Al3N2As (Imm2), (100) surface, 9.9 Å film by PBEsol → IP 5.2 eV
(100) tetragonal Ga2InPAs2 surface (I-4m2, #119), 8.1-Å-thick slab by PBEsol → IP 4.9 eV
(010) orthorhombic Si2As2O surface (Cmc2_1, #36), 6.3-Å-thick slab by PBEsol → IP 5.1 eV
(100) orthorhombic Cu2GeSe3 surface, 4.0-Å-thick slab by PBEsol → IP 4.8 eV
monoclinic Mn2PAsS6 (Cm, #8), free-standing 2D crystal, 1 layer thick by LDA (remark: doubtful) → IP 5.0 eV
(001) scheelite-type RbTcO4 surface, 6.5-Å-thick slab by PBEsol → IP 7.4 eV
(11-20) trigonal Li2FCl surface (P3m1, #156), 14.2-Å-thick slab by r²SCAN → IP 7.7 eV
Sc2SeTeS, free-standing 2D crystal by HSE06 (remark: doubtful) → IP 6.1 eV
(100) polar orthorhombic HfO2 surface (Pca2_1, #29), 7.9-Å-thick slab by HSE06@PBE → IP 8.3 eV
BN (P-6m2), sheet, 4 layers by PBE0@PBE (remark: doubtful) → IP 7.1 eV
(100) orthorhombic ZrS2 surface (Pca2_1, #29), 12.8-Å-thick slab by r²SCAN+rVV10 → IP 4.5 eV [measured: ZrS2 (P-3m1): ionisation energy = 6.9 eV (single crystal, (001) face, photoemission threshold)]
(110) cubic GaAs surface, 6.0-Å-thick slab by PBE+D3(BJ) → IP 4.9 eV [measured: ionisation energy = 5.49 eV ((110) face, photothreshold)]
GeSiCSn (R3m), (11-20) surface, 7.4 Å film by optB86b-vdW → IP 4.6 eV
(11-20) rhombohedral PbSnSSe surface (R3m, #160), 4.3-Å-thick slab by PBEsol → IP 4.7 eV
(110) zinc-blende Si0.5Ge0.5 surface (F-43m, #216), H-terminated 21.8 Å slab by PBE → IP 4.4 eV
monoclinic Ga4Te2SeS (Pm, #6), free-standing 2D crystal, 2-layer slab by r²SCAN (remark: doubtful) → IP 5.5 eV
(11-20) rhombohedral CdHfO3 surface (R3c, #161), 11.0-Å-thick slab by PBEsol → IP 6.4 eV
(100) orthorhombic ordered In0.8Al0.2P surface (Imm2, #44), 6.2-Å-thick slab by PBE → IP 5.3 eV
ScSbSeTe2 (R3m), sheet, 2 layers by LAK (remark: doubtful) → IP 4.4 eV
rhombohedral Sb2SeTe2 (R3m, #160), free-standing 2D crystal, 3-layer slab by PBE+D3 (remark: doubtful) → IP 5.1 eV
(11-20) wurtzite CdS surface, 12.4-Å-thick slab by PBEsol → IP 6.1 eV [measured: CdS (P63mc): ionisation energy = 7.21 eV]
Y2Bi2Se3Te3 (Cm), sheet, 2 layers by LDA (remark: doubtful) → IP 3.8 eV
(001) cubic MgO surface (Fm-3m, #225), 10.4-Å-thick slab by PBE → IP 5.2 eV [measured: MgO (Fm-3m): ionisation energy = 6.7 eV (MIES)]
(10-10) rhombohedral ordered Mg0.5Zn0.5O surface (R-3m, #166), 3.5-Å-thick slab by HSE06@PBE → IP 6.8 eV
(10-10) 4H-SiC surface, H-terminated 8.0 Å slab by PBE → IP 5.0 eV
rhombohedral TiSSe (R3m, #160), free-standing 2D crystal, 2-layer slab by PBE+D3(BJ) (remark: doubtful: the smearing may have much effect on the result) → IP 6.2 eV
BiSbSeTe2, free-standing 2D crystal by r²SCAN (remark: doubtful) → IP 5.8 eV
Sc2Ge2S5, free-standing 2D crystal by PBEsol → IP 5.9 eV
(110) tetragonal HfSiO4 surface (I4_1/amd, #141), 9.3-Å-thick slab by r²SCAN+D3(BJ)-ATM → IP 8.2 eV
(010) orthorhombic ordered Sn0.25Si0.75 surface (Fmm2, #42), H-terminated 4.8 Å slab by PBEsol → IP 5.0 eV
rutile SnO2 (P42/mnm), (001) surface, 6.4 Å film by PBEsol → IP 6.9 eV [measured: SnO2 (rutile, P42/mnm): ionisation energy = 8.5 eV]
InGaN2 (Pmn21), (100) surface, 8.4 Å film by RPBE → IP 5.1 eV